Computed values

Q: What does PBE give for the cesium lead magnesium fluoride Cs₂PbMgF₆ (Fm3̄m, no. 225)?
A: The volume is 18.8 Å³ per atom.

Q: What does PBE give for TmPd₃In₂ intermetallic (P3̄m1, no. 164)?
A: The volume is 18.8 Å³ per atom.

Task: estimate the HSE06 result for the sodium sulfide Na₂S (P3m1, no. 156).
Answer: calculated band gap 3.34 eV

Q: What does PBE give for the lithium strontium germanide Li₂SrGe (Pmmn, no. 59)?
A: The volume is 23.2 Å³ per atom.

Task: estimate the a fit to the RPA's screening (on r2SCAN's bands) result for LiBF₄ (I4₁/a, no. 88).
Answer: inverse range of the screening 1.52 Å⁻¹

Q: What does PBE give for the scandium zinc aluminum oxide Sc₆ZnAlO₂ (Fm3̄m, no. 225)?
A: The net magnetic moment is 0.00 μB per atom.

Task: estimate the r2SCAN+D4 result for ordered Br₀.₅Cl₀.₅O₂ (P2₁, no. 4).
Answer: density 2.70 g/cm³ and energy above competing phases 256 meV/atom

Q: What does r2SCAN with spin-orbit coupling in second variation give for Ta₂MnFe intermetallic (P4/mmm, no. 123)?
A: The orbital moment of the most magnetic atom in r2SCAN is 0.048 μB.

Q: What does r2SCAN give for the manganese rhodium antimonide Mn₂Rh₃Sb (P3̄m1, no. 164)?
A: The net magnetic moment is 1.67 μB per atom.

Q: What does HSE06 give for the radium yttrium indium oxide Ra₂YInO₅ (P2₁/m, no. 11)?
A: The calculated band gap is 3.48 eV.

Task: estimate the r2SCAN+rVV10 result for the silver gold iodide AgAu₄I₅ (P4̄2₁m, no. 113).
Answer: net magnetic moment 0.00 μB per atom

Task: estimate the r2SCAN+U result for the sodium uranium osmium oxide NaUOsO₆ (P2₁, no. 4).
Answer: formation energy -2.23 eV per atom

Q: What does HSE06+D3 give for NbOBr2 (C2)?
A: The net magnetic moment is 0.00 μB per atom.

Task: estimate the r2SCAN+U result for the copper nickel manganese oxide Cu₂NiMnO₄ (P2/m, no. 10).
Answer: formation energy -1.26 eV per atom

Q: What does r2SCAN give for PdGeTeO6 (P-31c)?
A: The volume is 11.4 Å³ per atom.

Task: estimate the r2SCAN result for the cerium chromium boride CeCrB₄ (Pbam, no. 55).
Answer: formation energy -0.59 eV per atom

Task: estimate the PBE result for the barium lanthanum copper sulfide BaLaCuS₃ (Cmcm, no. 63).
Answer: formation energy -1.75 eV per atom

Q: What does G0W0 with the Bethe-Salpeter equation (from r2SCAN) give for the cesium scandium aluminum sulfide Cs₂ScAlS₄ (C2/c, no. 15)?
A: The calculated optical gap by G0W0 and the Bethe-Salpeter equation is 4.05 eV, the energy of the lowest direct exciton by G0W0 and the Bethe-Salpeter equation is 4.05 eV and the calculated binding energy of the exciton that the optical gap counts is 1.11 eV.

Q: What does PBE give for Fe₂AlO₄ spinel?
A: The largest atomic moment is 3.66 μB, the magnetisation is 1.44 T, the size of the spin polarisation at Fermi level is 100 % and the lead of parallel spins over the best other order is 11 meV per magnetic atom.

Task: estimate the HSE06 result for the lutetium oxide Lu₂O₃ (Pnma, no. 62) (no spin).
Answer: formation energy -3.56 eV per atom
As measured, Lu2O3 (Ia-3) has a formation enthalpy of -1878 kJ/mol (powder, 298 K, combustion calorimetry).

Q: What does r2SCAN give for VPt2Zn (I4/mmm)?
A: The largest atomic moment is 1.82 μB, the magnetisation is 0.00 T, the size of the spin polarisation at Fermi level is 0.0 % and the lead of parallel spins over the best other order is -18.1 meV per magnetic atom.

Task: estimate the r2SCAN result for OsN4F3 (Cc).
Answer: density 4.04 g/cm³ and cohesive energy 4.57 eV/atom

Task: estimate the r2SCAN result for PbBiO₂Cl (Cmcm, no. 63).
Answer: volume 19.7 Å³ per atom
As measured, PbBiO2Cl (Cmcm) has a volume of 19.49 Å³/atom (diffraction).

Q: What does r2SCAN give for the gadolinium platinum antimonide GdPtSb (P6₃mc, no. 186)?
A: The energy given off on taking up N2 is 1.26 eV per molecule and the mass that the first step takes up as N2 is 2.5 %.

Q: What does PBEsol give for CrO(OH) (Pmn21)?
A: The calculated band gap is 1.25 eV.
In experiments on CrO(OH) (phase not stated), the optical gap is 3.0 eV (n-type inner layer of passive film on Cr, pH 8.5 buffer, photocurrent spectroscopy).

Task: estimate the PBE result for Ti₅SnBS₃ (P6₃mc, no. 186).
Answer: calculated band gap 0.00 eV

Q: What does r2SCAN give for the beryllium manganese nitride BeMn₂N₂ (I4/mmm, no. 139)?
A: The lead of parallel spins over the best other order is -565 meV per magnetic atom.

Task: estimate the HSE06 result for CdF2 (Pnma).
Answer: calculated band gap 5.05 eV
As measured, CdF2 (Fm-3m) has a band gap of 8.0 eV (approximate).

Q: What does r2SCAN give for Ce₂Ni₇Al₃ intermetallic (Cmmm, no. 65)?
A: The density is 7.37 g/cm³, the energy above competing phases is 41 meV/atom, the cohesive energy is 4.75 eV/atom and the states at Fermi level is 0.96 per eV per atom.

Task: estimate the r2SCAN+rVV10 result for the sodium silver lanthanum oxide Na₂AgLaO₃ (P4/mmm, no. 123).
Answer: net magnetic moment 0.00 μB per atom

Q: What does r2SCAN give for the titanium tungsten boride Ti₂WB₆ (P6/mmm, no. 191)?
A: The net magnetic moment is 0.00 μB per atom.

Q: What does r2SCAN+rVV10 give for the nickel palladium sulfide NiPd₂S₆ (P2₁/c, no. 14)?
A: The formation energy is -0.33 eV per atom.